GeScSbSe4, sheet / rev-vdW-DF2 / average nearest-neighbor distance ⟨d_NN⟩ 2.698 Å / thickness t measured between outermost atomic centres 10.26 Å / length of lattice vector a 3.926 Å / mean bond length between the Sc site and its 6 nearest neighbours 2.735 Å
CdZn₃Te₄ in P3m1, #156, (0001) biaxial strain, ε = -2.4% / bond-order (force field) / average volume per atom 28 Å³ per atom
LaScO₃ (lanthanum scandate) in C2/m, #12, ε_biax = -1.5% in the (100) plane, all other strains zero / r²SCAN / calculated min. direct gap 3.619 eV [observed: unstrained LaScO3 (Pnma): band gap = 6.0 eV (onset of optical conductivity)]
TaNb₄N₅ in P6̄m2, #187 / optB88-vdW (remark: doubtful: it includes the strain energy of another functional's geometry) / heat of formation -1.5 eV/atom
ZrTiN₂ in R3̄m, #166 / MACE-MPA-0 (machine-learned potential) / energy per atom referenced to the C2/m structure -9.36 meV per atom
Si2GeN4 in P21/m / GGA-PBE (remark: doubtful) / m_e* 0.50 m₀
CrVO₂S₂ in Cmmm, #65 / LAK / total magnetic moment per atom 0.5 Bohr magnetons per atom
H₄PF in P6₃mc, #186 / PBE0 / calculated electronic band gap 7.1 eV
CdZn₄S₅ in P3m1, #156, (0001) biaxial strain, ε = +2% / r²SCAN / average volume per atom 21 Å³ per atom
LaLuAl₂O₆ in I4̄2m, #121, (001) biaxial strain, ε = +2% / PBEsol0 / calculated min. direct gap 6.210 eV
Ni₂PdIn₃ in Cmmm, #65 / r²SCAN / average volume per atom 18 Å³ per atom
SiGe in Cm, #8, +1.5% axial strain in the [100] direction / PET-OMat-S (machine-learned potential) / energy difference ΔE with respect to the unstrained lattice 2.308 meV per atom / σ (uniaxial, tension positive) 2.069 GPa
NbWS₃Se, freestanding sheet / r²SCAN (remark: doubtful) / work function φ 6.0 eV
LiCu₂P₂ in I4/mmm, #139 / GGA-PBE / average volume per atom 14 Å³ per atom [observed: volume = 14.43 Å³/atom (diffraction)]
SnBiSbSe₄, freestanding sheet / GGA-PBE / average two-dimensional elastic modulus E_2D 80.98 N/m
inverse perovskite La₃InN / PET-OMat-S (machine-learned potential) / isotropic shear modulus μ (Hill approximation) 40.56 GPa / Young's modulus (Voigt–Reuss–Hill average) 100.5 GPa / C11 121.6 GPa / C12 35.22 GPa / C44 38.89 GPa / ν_H 0.238
FeSe (iron(II) selenide), freestanding sheet / DFT-LDA (remark: doubtful; without LO-TO splitting) / highest-frequency Γ mode without LO–TO splitting 358 cm-1
InPS₄ in I4̄, #82, ε_biax = +1.5% in the (100) plane, all other strains zero / r²SCAN / average nearest-neighbor distance ⟨d_NN⟩ 2.127 Å / shortest S nearest-neighbour distance 2.051 Å / maximum first-shell bond length around sulfur 2.053 Å
GaB5N4P2 in Cm / HSE06@PBE / calculated min. direct gap 2.427 eV
Al₂BN₃, freestanding sheet, under an in-plane biaxial strain of -2% / PBE+D3 / electron affinity (EA) 1.4 eV
BiSbS₃ in R3m, #160, +3% axial strain in the [11̄00] direction / MACE-MPA-0+D3(BJ) (machine-learned potential) / average volume per atom 25 Å³ per atom
MoW₃Se₆Te₂, freestanding sheet, uniaxial strain of +2% in the sheet plane, transverse to the shortest primitive vector / GGA-PBE (remark: doubtful) / electron affinity (EA) 3.4 eV
CdCuO₂ in P4/mmm, #123 / GGA-PBEsol / average volume per atom 11 Å³ per atom
alpha-yttrium trialuminide, (0001) biaxial strain, ε = -3.6% / DFT-LDA (remark: doubtful) / DOS within ~0.2 eV of E_F 0.448 states/eV per atom / energy difference ΔE with respect to the unstrained lattice 22.03 meV per atom